First-principles data

| crystal | space group | system | experiment | method | remark | result |
|---|---|---|---|---|---|---|
| Os4HgPb | P-6m2 | - | - | DFT-PBEsol | - | volume per atom 16.5 Å^3/atom |
| LaSc2SbO6 | R32 | - | - | DFT-PBE | - | ρ 5.550 g/cm3; average nearest-neighbour interatomic distance 2.143 Å; a-axis lattice constant 5.757 Å; lattice parameter c 13.97 Å; ⟨d⟩ from the Sb site to its 3 NNs 2.237 Å |
| rutile GeO2 | P42/mnm | +1.6% biaxial strain in the (001) plane | unstrained GeO2 (P42/mnm): volume 9.23 Å³/atom (diffraction) | rigid-ion Morse (force field) | - | volume per atom 9.6 Å^3/atom |
| hexagonal CdSe | - | - | - | DFT-PBEsol | - | lowest zone-center optical phonon frequency (negative if imaginary) 33.03 cm^-1 |
| Mg2ZnO3 | No. 164 | uniaxial [0001] strain of -3% | - | PBE+D3 | without LO-TO splitting | highest phonon wavenumber at q = 0 (without LO–TO splitting) 618 cm^-1 |
| BaIrO3 | No. 221 | - | BaIrO3 (9R, C2/m): optical gap 0.15 eV (single crystal, approximate, gap opening below the 180 K magnetic transition) | RPBE | - | calculated band gap 0.00 eV |
| TiO2 | No. 137 | - | TiO2 (P42/mnm): volume 10.41 Å³/atom (diffraction) | DFT-PBE | doubtful | volume per atom 10.2 Å^3/atom |
| FeCoCu | P3m1 | on the lattice of FeCoPt | - | DFT-PBE | - | average DOS within approximately ±0.2 eV of the Fermi level 1.182 states/eV per atom; average Fermi velocity 2.194 10⁵ m/s; spin polarisation near the Fermi level -69.80 %; largest single-site spin moment (m_max) 2.609 μ_B |
| Hf6TaB7 | No. 12 | - | - | DFT-PBE | - | calculated band gap 0.00 eV |
| GeSn2N4 | No. 11 | - | - | DFT-PBE | - | calculated band gap 0.35 eV |
| Ba2OsInO6 | No. 225 | - | - | DFT (r2SCAN) | not the ground state | formation enthalpy -2.22 eV atom⁻¹ |
| AgInB4C4 | No. 10 | - | - | revTPSS | - | average DOS within approximately ±0.2 eV of the Fermi level 0.129 states/eV per atom |
| Bi2Te2S | - | free-standing 2D crystal | - | DFT-PBE | - | electron affinity (EA) 4.54 eV |
| MgZnO2 | R-3m | -2% biaxial strain in the (0001) plane | - | mBJ | - | conduction-band effective mass 0.40 m_0 |
| Ni2GeSi | Pmm2 | - | - | DFT-PBE | - | average DOS within approximately ±0.2 eV of the Fermi level 0.309 states/eV per atom; average Fermi velocity 5.847 10⁵ m/s |
| ZrGeSiO6 | No. 3 | - | - | DFT-PBE | doubtful | hole effective mass (harmonic mean over directions) 2.658 m_0 |
| TiN | - | lattice fixed to that of ScN | - | DFT-PBE | - | magnetic moment per atom 0.00 μB/atom |
| InGaNSb | No. 6 | - | - | PBE+D4 | - | average DOS within approximately ±0.2 eV of the Fermi level 0.237 states/eV per atom |
| MoTaCSi | No. 160 | - | - | SevenNet-l3i5 (machine-learned potential) | - | volume per atom 13.5 Å^3/atom |
| MnFeNi2 | No. 119 | +2.4% isotropic strain within the (001) plane | - | CHGNet 0.3.0 (machine-learned potential) | not the ground state; doubtful: it relaxed to a cell whose proportions differ from the given one's by over 8% | total energy per atom referenced to zero strain 2.633 meV/atom; direction-averaged in-plane stress σip (positive for tension) 1.415 GPa |
| Sn3Si7 | No. 160 | -2% isotropic strain within the (0001) plane | - | DFT-PBEsol | - | out-of-plane strain ε⊥ for the (0001) orientation 1.001 % |
| ZrO2 | No. 60 | - | ZrO2 (phase not stated): density 6.1 g/cm³ (structural zirconia ceramic) | DFT (r2SCAN) | - | ρ 5.474 g/cm3; average nearest-neighbour interatomic distance 2.046 Å; a-axis lattice constant 4.999 Å; b lattice parameter 5.718 Å; lattice parameter c 5.231 Å; ⟨d⟩ from the Zr site to its 6 NNs 2.115 Å |
| FeS | P4/nmm | - | - | DFT-PBEsol | not the ground state; doubtful: it relaxed to a cell whose proportions differ from the given one's by over 8% | magnetic moment per atom 0.59 μB/atom |
| rhombohedral GeTe | - | - | GeTe (Fm-3m): volume 27.16 Å³/atom (diffraction) | DFT-PBEsol | - | volume per atom 26.2 Å^3/atom |